First-principles data

1. gallium ferrite (FeGaO₃) [R32, No. 155], under 4 GPa: GGA-PBEsol cell parameter a 4.970 Å, cell parameter along the c axis 13.44 Å, density 6.013 g/cc, average nearest-neighbor distance 1.905 Å, mean Ga-site bond distance (CN = 6) 1.997 Å; vs measured: FeGaO3 (Pna21) at ambient pressure: density 5330 kg/m³, or 5.33 g/cm³
2. MnVO₂S₂ [Pm, No. 6], under 4 GPa: GGA-PBEsol cell parameter a 4.989 Å, lattice parameter b 2.931 Å, cell parameter along the c axis 5.023 Å, density 4.568 g/cc, average nearest-neighbor distance 1.960 Å, minimum distance from O to its nearest neighbors 1.762 Å
3. CaSrHf₂O₆ [P4/mmm, No. 123], under 12 GPa: DFT-LDA cell parameter a 3.979 Å, cell parameter along the c axis 7.958 Å, density 7.652 g/cc, average nearest-neighbor distance 2.149 Å, mean Ca-site bond distance (CN = 12) 2.798 Å
4. Sb4TeSe [P-3m1], +1.5% uniaxial strain along [0001]: GGA-PBEsol cell parameter a 4.144 Å, cell parameter along the c axis 23.30 Å, density 6.645 g/cc, average nearest-neighbor distance 2.929 Å, minimum distance from Se to its nearest neighbors 2.909 Å, longest Se–X distance (X = first-shell neighbor) 3.170 Å
5. Cr₃Fe₃Ni₂C₂ [P4̄m2, No. 115], -0.8% [110] uniaxial strain: GGA-PBEsol (remark: doubtful) cell parameter a 3.719 Å, cell parameter along the c axis 7.479 Å, density 7.466 g/cc, average nearest-neighbor distance 2.008 Å, minimum distance from Ni to its nearest neighbors 2.590 Å, longest Ni–X distance (X = first-shell neighbor) 2.685 Å
6. Pt [Fm-3m]: r2SCAN meta-GGA cell parameter a 3.944 Å, density 21.12 g/cc, average nearest-neighbor distance 2.789 Å, minimum distance from Pt to its nearest neighbors 2.789 Å, longest Pt–X distance (X = first-shell neighbor) 2.789 Å; vs measured: a = 3.923 Å (cubic, 300 K), density 21.45 g/cm³ (native platinum)
7. MgZn₂O₃ [I4̄m2, No. 119]: GGA-PBEsol cell parameter a 3.242 Å, cell parameter along the c axis 13.53 Å, density 4.744 g/cc, average nearest-neighbor distance 1.972 Å
8. Li₄OI₂, ultrathin sheet: GGA-PBEsol cell parameter a 4.014 Å, average nearest-neighbor distance 2.190 Å, out-of-plane distance between the outermost atoms 4.744 Å, minimum distance from Li to its nearest neighbors 1.849 Å, longest Li–X distance (X = first-shell neighbor) 2.007 Å
9. ordered Sc₀.₆In₀.₄N [R3̄m, No. 166], ε_biax = +0.75% in the (0001) plane: GGA-PBE cell parameter a 3.288 Å, cell parameter along the c axis 39.19 Å, density 5.899 g/cc, average nearest-neighbor distance 2.285 Å, minimum distance from Sc to its nearest neighbors 2.264 Å, longest Sc–X distance (X = first-shell neighbor) 2.297 Å
10. Pb₂RuSnO₆ [P4/mmm, No. 123], under 15 GPa: GGA-PBE cell parameter a 3.921 Å, cell parameter along the c axis 8.027 Å, density 9.822 g/cc, average nearest-neighbor distance 2.125 Å, mean Ru-site bond distance (CN = 6) 1.965 Å
11. RbSrLaTeO₆ [F4̄3m, No. 216], ε_biax = +0.8% in the (111) plane: GGA-PBE (remark: doubtful: the cells may differ in a second way, such as a distortion that only some of them made, so their differences needn't come from the stated change) cell parameter a 8.638 Å, density 5.520 g/cc, average nearest-neighbor distance 2.183 Å, minimum distance from O to its nearest neighbors 1.953 Å, longest O–X distance (X = first-shell neighbor) 1.968 Å, perpendicular strain ε⊥ along the (111) normal -1.071 %
12. BaSrNbTiO₆ [P4mm, No. 99], ε_biax = +2.4% in the (001) plane: GGA-PBEsol cell parameter a 4.097 Å, cell parameter along the c axis 7.888 Å, density 5.790 g/cc, average nearest-neighbor distance 2.156 Å, minimum distance from O to its nearest neighbors 1.932 Å, longest O–X distance (X = first-shell neighbor) 2.049 Å
13. chalcopyrite copper indium diselenide: GGA-PBE cell parameter a 5.869 Å, cell parameter along the c axis 11.81 Å, density 5.492 g/cc, average nearest-neighbor distance 2.500 Å; vs measured: a = 5.782, c = 11.564 Å (chalcopyrite), density 5.77 g/cm³ (chalcopyrite)
14. BiSbSe₂Te [R3m, No. 160]: PBE+D3(BJ) cell parameter a 4.171 Å, cell parameter along the c axis 28.76 Å, density 7.086 g/cc, average nearest-neighbor distance 2.907 Å, minimum distance from Sb to its nearest neighbors 2.824 Å, longest Sb–X distance (X = first-shell neighbor) 3.138 Å; vs measured: a = 4.16, c = 29.41 Å (powder XRD of crushed crystals)
15. PbAsO₃ [Fm3̄m, No. 225]: GGA-PBEsol cell parameter a 7.912 Å, density 8.854 g/cc, average nearest-neighbor distance 2.082 Å
16. TiTaSi₄ [Pmma, No. 51]: DFT-LDA cell parameter a 3.551 Å, lattice parameter b 3.498 Å, cell parameter along the c axis 13.62 Å, density 6.698 g/cc, average nearest-neighbor distance 2.486 Å
17. BaSr₂VO₅ [I4/mcm, No. 140]: PBE+U cell parameter a 7.111 Å, cell parameter along the c axis 11.54 Å
18. Mn₂PCl [Cm, No. 8], ε_biax = +1.2% in the (001) plane: GGA-PBEsol cell parameter a 5.166 Å, lattice parameter b 2.993 Å, cell parameter along the c axis 7.613 Å, density 4.975 g/cc, average nearest-neighbor distance 2.243 Å, minimum distance from P to its nearest neighbors 2.197 Å
19. MgMnZnN₃ [Cc, No. 9], ε_biax = +1.2% in the (100) plane: GGA-PBE cell parameter a 9.612 Å, lattice parameter b 5.688 Å, cell parameter along the c axis 5.243 Å, density 4.325 g/cc, average nearest-neighbor distance 1.869 Å, minimum distance from Mg to its nearest neighbors 2.086 Å
20. Mg₃Hg₃Se₅S [Cm, No. 8], ε_biax = +1% in the (001) plane: GGA-PBE cell parameter a 7.554 Å, lattice parameter b 13.09 Å, cell parameter along the c axis 7.350 Å, density 5.358 g/cc, average nearest-neighbor distance 2.586 Å, minimum distance from Mg to its nearest neighbors 2.479 Å
21. SiP, sheet: r2SCAN meta-GGA cell parameter a 3.520 Å, lattice parameter b 20.47 Å, average nearest-neighbor distance 2.262 Å, out-of-plane distance between the outermost atoms 4.665 Å, minimum distance from Si to its nearest neighbors 2.258 Å, longest Si–X distance (X = first-shell neighbor) 2.343 Å
22. ordered Zr₀.₅Ti₀.₅Ge [Amm2, No. 38], +0.75% [100] uniaxial strain: GGA-PBE cell parameter a 7.608 Å, lattice parameter b 3.849 Å, cell parameter along the c axis 4.873 Å, density 6.617 g/cc, average nearest-neighbor distance 2.674 Å, minimum distance from Ge to its nearest neighbors 2.639 Å
23. Sr₃Hf₂ZrO₉ [P4/mmm, No. 123], ε_biax = -3% in the (001) plane: r2SCAN meta-GGA cell parameter a 3.997 Å, cell parameter along the c axis 12.54 Å, density 7.087 g/cc, average nearest-neighbor distance 2.180 Å, minimum distance from Hf to its nearest neighbors 1.998 Å, longest Hf–X distance (X = first-shell neighbor) 2.079 Å
24. Ga5AlSb6 [Cm]: GGA-PBEsol cell parameter a 14.36 Å, lattice parameter b 4.332 Å, cell parameter along the c axis 12.24 Å, density 5.331 g/cc, average nearest-neighbor distance 2.649 Å, conventional unit cell angle β 115.2 degrees
25. ordered Fe₂As₀.₅P₀.₅ [P4mm, No. 99], ε_biax = -1.2% in the (001) plane: GGA-PBEsol cell parameter a 3.449 Å, cell parameter along the c axis 5.741 Å, density 8.007 g/cc, average nearest-neighbor distance 2.244 Å, minimum distance from Fe to its nearest neighbors 2.209 Å, longest Fe–X distance (X = first-shell neighbor) 2.723 Å
26. Li2Co3NbO8 [P63mc], -1.2% uniaxial strain along [11-20]: GGA-PBE cell parameter a 5.764 Å, cell parameter along the c axis 9.372 Å, density 5.111 g/cc, average nearest-neighbor distance 1.885 Å, minimum distance from Li to its nearest neighbors 1.767 Å, longest Li–X distance (X = first-shell neighbor) 2.026 Å
27. Cs2Pb2Br5I [Cmmm], +0.8% biaxial strain in the (010) plane: GGA-PBEsol cell parameter a 11.86 Å, lattice parameter b 12.17 Å, cell parameter along the c axis 5.896 Å, density 4.710 g/cc, average nearest-neighbor distance 3.146 Å, minimum distance from I to its nearest neighbors 3.125 Å
28. GaAlNP [P3m1, No. 156], under 1.5 GPa: GGA-PBEsol cell parameter a 3.495 Å, cell parameter along the c axis 11.58 Å, density 3.843 g/cc, average nearest-neighbor distance 2.061 Å, minimum distance from Al to its nearest neighbors 1.888 Å, longest Al–X distance (X = first-shell neighbor) 2.329 Å
29. Ga6P5As [Pmm2], +1.6% biaxial strain in the (100) plane: GGA-PBE cell parameter a 3.894 Å, lattice parameter b 11.95 Å, cell parameter along the c axis 5.623 Å, density 4.111 g/cc, average nearest-neighbor distance 2.408 Å, minimum distance from P to its nearest neighbors 2.398 Å
30. Cs₂Tl₂Br₃F₃ [R3m, No. 160]: DFT-LDA cell parameter a 7.311 Å, cell parameter along the c axis 17.49 Å, density 5.976 g/cc, average nearest-neighbor distance 2.581 Å
31. SrAl₂ZrO₆ [I4̄2m, No. 121], under 5 GPa: GGA-PBEsol cell parameter a 5.143 Å, cell parameter along the c axis 7.460 Å, density 5.535 g/cc, average nearest-neighbor distance 1.964 Å
32. Cu₃TaTe₃Se [R3m, No. 160]: GGA-PBEsol cell parameter a 8.138 Å, cell parameter along the c axis 10.19 Å, density 7.100 g/cc, average nearest-neighbor distance 2.485 Å, longest Cu–X distance (X = first-shell neighbor) 2.925 Å